Computed values

compound & space group & system & method & volume [Å³/atom] & measured \\
\hline
hexagonal Hf$_6$NiAl$_2$ & #189 & - & PET-OMat-S (machine-learned potential) & 19.6 & - \\
rhombohedral LaPd$_4$Al$_3$ & #166 & - & HISS & 17.7 & - \\
Cu2CdGeSSe3 & Cm & - & HSE06 hybrid DFT & 22.5 & - \\
tetragonal NbVRu$_2$ & #123 & - & DFT-LDA & 14.2 & - \\
orthorhombic In$_2$Ga$_3$P$_3$Se$_3$ & #25 & - & MS0 & 24.5 & - \\
SrAuAs & P63/mmc & - & r2SCAN meta-GGA & 24.9 & - \\
orthorhombic AgCNTe & #58 & - & HSE06 hybrid DFT & 27.7 & - \\
orthorhombic CaCuZn$_2$Sn & #42 & - & HSE06 hybrid DFT & 20.6 & - \\
tetragonal Ti$_2$CuPd$_5$ & #139 & -3.6% (001) biaxial strain & CHGNet 0.3.0 (machine-learned potential) & 14.5 & - \\
monoclinic BaAuSi$_2$P$_3$ & #11 & - & DFT (PBEsol) & 22.5 & - \\
tetragonal K$_2$MgBr$_2$I$_2$ & #139 & - & DFT (PBEsol) & 34.7 & - \\
tetragonal TiTa$_5$Pt$_2$ & #115 & - & DFT (PBEsol) & 16.7 & - \\
RbIn2TlSe4 & P-6m2 & +1% biaxial strain in the (10-10) plane & DFT (PBEsol) & 27.5 & - \\
CaLa2Pd3 & P4/mmm & - & PET-OMat-S (machine-learned potential) & 24.3 & - \\
monoclinic Zr$_6$Al$_2$GaC$_3$ & #12 & - & HSE06 hybrid DFT & 17.0 & - \\
InS & R3m & - & r2SCAN+D4 & 26.5 & InS (Pnnm): volume 23.29 Å³/atom (diffraction) \\
orthorhombic Al$_3$P$_2$As & #44 & -1.6% (001) biaxial strain & GFN1-xTB (tight binding) & 21.1 & - \\
trigonal Ba$_3$SrTa$_2$Se$_9$ & #164 & - & MACE-MPA-0 (machine-learned potential) & 31.8 & - \\
Ag3TiAl4 & P4/mmm & - & MACE-MPA-0 (machine-learned potential) & 16.4 & - \\
monoclinic RhPt$_2$Si & #12 & - & MACE-MPA-0 (machine-learned potential) & 14.5 & - \\
triclinic ordered AgInSe$_{0.5}$S$_{0.5}$Te & #1 & - & SevenNet-0 (machine-learned potential) & 31.0 & - \\
Cs2Ag2ZnHgSe4 & C222 & - & HSE06 hybrid DFT & 28.8 & - \\
tetragonal Ag$_2$MnSnS$_4$ & #121 & - & N12 & 19.2 & - \\
tetragonal BaZnGa$_3$ & #119 & - & PET-MAD-S 1.6 (machine-learned potential) & 22.0 & - \\